Simulation summary

Formula; Symmetry; System; Functional; Remark; Result; experiment
KCuNbN2; P-4m2; +1.6% biaxial strain in the (100) plane; revTPSS; -; density of states N(E) averaged over approximately EF ± 0.2 eV 0.534 states/eV per atom; -
ZnF2; Pnma; at a pressure of 2.5 GPa; PET-OMAD-S (machine-learned potential); -; enthalpy relative to the rutile phase 101.8 meV per atom; -
ScBP2; P-3m1; -; r2SCAN+rVV10; -; formation energy from the elements -0.50 eV/atom; -
ordered AlAs0.5Sb0.5; P-4m2; -; revPBE; -; "shear modulus (VRH average) 33.34 GPa; isotropic Young's modulus in the Voigt–Reuss–Hill (VRH) scheme 83.12 GPa; C11 104.9 GPa; C12 20.18 GPa; C13 38.98 GPa"; -
SnSi2C3; I-4m2; +1.2% equibiaxial strain in (001); DFT (PBEsol); -; "a 3.269 Å; c lattice constant 13.69 Å; crystal density 4.788 g cm⁻³; average nearest-neighbour interatomic distance 1.958 Å; shortest C–neighbor distance in the first coordination shell 1.917 Å; longest C–neighbour distance in the first coordination sphere 2.140 Å"; -
NbP; Pnma; +2.4% biaxial strain in the (100) plane; DFT (PBEsol); -; "a 5.838 Å; unit-cell parameter b 3.375 Å; c lattice constant 6.603 Å; crystal density 6.324 g cm⁻³; average nearest-neighbour interatomic distance 2.492 Å; shortest Nb–neighbor distance in the first coordination shell 2.492 Å"; unstrained NbP (β, I41md): density = 6.54 g/cm³ (X-ray)
ZnNi3O4; R-3m; -1% equibiaxial strain in (0001); PET-OMat-S (machine-learned potential); -; "strain-induced change in total energy 1.716 meV per atom; direction-averaged in-plane stress σip (positive for tension) -2.954 GPa"; -
ordered ZnS0.5Se0.5; P3m1; -; GW (G0W0 from PBE); -; calculated smallest direct gap 2.432 eV; -
Ga7AlN6Sb2; Pm; -; DFT (PBE); doubtful: it includes the strain energy of another functional's geometry; formation energy from the elements -0.18 eV/atom; -
L11 NiCu; -; -1% equibiaxial strain in (0001); WC; -; "mean carrier speed at the Fermi energy 3.660 10⁵ m/s; largest local magnetic moment (spin contribution) 0.000 μ_B"; -
VMnZn6; P4/mmm; -1.6% equibiaxial strain in (001); AM05; doubtful; magnetization M 0.19 Bohr magnetons per atom; -
BiSbSe3; R3m; at a pressure of 8 GPa; r2SCAN meta-GGA; -; "a 3.959 Å; c lattice constant 26.36 Å; crystal density 7.905 g cm⁻³; average nearest-neighbour interatomic distance 2.795 Å"; -
ZnTe; P6422; -; bond-order (force field); "doubtful: it relaxed to a cell whose proportions differ from the given one's by over 8%; without LO-TO splitting"; highest phonon wavenumber at q = 0 (without LO–TO splitting) 252 cm^-1; ZnTe (zinc blende, F-43m): highest zone-centre phonon = 177 cm⁻¹ (single crystal, 300 K, off-resonance Raman)
ordered Sn0.5Si0.5O2; P21; +1.6% equibiaxial strain in (100); MACE-MPA-0 (machine-learned potential); -; volume per atom 18.8 Å^3/atom; -
Fe3Co3Pt2; Pmmm; +2.25% uniaxial strain along [100]; DFT (PBEsol); -; volume per atom 12.1 Å^3/atom; -
MgAl2SnO6; P-3m1; -1% equibiaxial strain in (0001); PBE+D3(BJ); -; volume per atom 11.2 Å^3/atom; -